DFT results

ordered Cd₀.₅Zn₀.₅S₀.₅Se₀.₅ [P3m1, no. 156], -0.8% biaxial strain parallel to (0001)
functional: DFT (PBEsol)
softest optical mode frequency at q = 0 (negative if unstable): 25.86 1/cm

V2AgPd5 [I4/mmm]
functional: DFT-LDA
remark: not the ground state
magnetic moment: 0.42 μ_B/atom

CeCuGe [P6₃/mmc, no. 194], under biaxial strain of +1.6% in the (0001) plane, other dimensions fixed
functional: AM05+SOC
magnetic moment: 0.29 μ_B/atom
observed: unstrained CeCuGe (P63/mmc): saturation moment per atom 0.4 μB (powder, 4.2 K, magnetization to 35 T extrapolated to zero field)

Cs₂NaTaTe₄ [I4̄2m, no. 121]
functional: TM
calculated bandgap energy: 1.40 eV